Calculated properties

Mn3Co2Ni (space group No. 65) by PET-OMat-S (machine-learned potential) (remark: without LO-TO splitting) -> maximum zone-center phonon frequency (no LO-TO splitting) 279 cm⁻¹
ordered Cd0.4Zn0.6S0.6Se0.4 (space group No. 160), +3% uniaxial deformation along [0001], cell otherwise fixed by MACE-MPA-0+D3(BJ) (machine-learned potential) -> strain-induced change in total energy 7.320 meV per atom, uniaxial stress (tension positive) 3.337 GPa
HfO2 (space group No. 164), +3.6% shear, axes [11-20] and [0001] by GW (G₀W₀@PBE) -> calculated lowest direct bandgap 6.788 eV; vs expt.: unstrained HfO2 (monoclinic, P21/c): smallest direct gap = 5.61 eV (powder, 300 K, diffuse reflectance)
PbSb2O6-type SrSb2O6 (space group No. 162) by DFT-PBEsol (remark: without LO-TO splitting) -> maximum zone-center phonon frequency (no LO-TO splitting) 648 cm⁻¹
AuCu (space group No. 194) by vdW-DF (remark: doubtful: it includes the strain energy of another functional's geometry) -> formation energy from the elements 0.3 eV per atom; vs expt.: AuCu (phase not stated): formation enthalpy = -4.46 kcal/mol (298.15 K)
SnSi6C7 (space group No. 160) by DFT (LDA) -> CBM effective mass 0.43 m0
GaAlO3 (space group R-3), +1.6% biaxial strain in the (0001) plane by DFT-PBE -> a-axis length 5.008 angstrom, cell length c 13.28 angstrom, calculated density 4.999 g/cm³, mean nearest-neighbour distance 1.918 angstrom, d_min(Ga–first shell) 1.950 angstrom, longest Ga bond length in the first coordination shell 2.143 angstrom
WC-type WN, under biaxial strain of -1.5% in the (11-20) plane, other dimensions fixed by CHGNet 0.3.0 (machine-learned potential) (remark: without LO-TO splitting) -> maximum zone-center phonon frequency (no LO-TO splitting) 304 cm⁻¹
LaTaO4 (space group No. 13), +2.25% shear, axes [001] and [010] by DFT-PBE (remark: doubtful: the k-points may have missed a band edge, or a crossing of bands) -> calculated electronic band gap 3.9 eV
LiNi3Cu3Sn (space group No. 38), (100) biaxial strain, ε = -0.8% by DFT-r2SCAN -> longest Cu bond length in the first coordination shell 2.693 angstrom, ε_⊥ (normal to the (100) plane) 0.540 %
CdMg4S3Se2 (space group R3m) by DFT (LDA) -> reciprocal of the direction-averaged inverse hole effective mass 0.566 m0
MnNbO4 (space group No. 65) by DFT-PBE (remark: not the ground state) -> net magnetic moment μ 0.7 Bohr magnetons per atom
MgBe2N2 (space group No. 164) by DFT-PBE -> calculated electronic band gap 4.1 eV
PtAuIn2Ge2 (space group No. 166), under uniaxial strain of +0.8% in the [11-20] direction by DFT-PBE -> cell length c 23.84 angstrom, calculated density 9.630 g/cm³, mean nearest-neighbour distance 2.721 angstrom, d_min(In–first shell) 2.759 angstrom, longest In bond length in the first coordination shell 3.523 angstrom, average transverse strain -0.362 %
Ba2TiSnO6 (space group No. 123), (001) biaxial strain, ε = +1.6% by optB88-vdW -> volume per atom 14 A^3/atom
ordered In0.25Al0.75As (space group No. 215), under uniaxial strain of +1.5% in the [001] direction by RPBE -> calculated electronic band gap 1.1 eV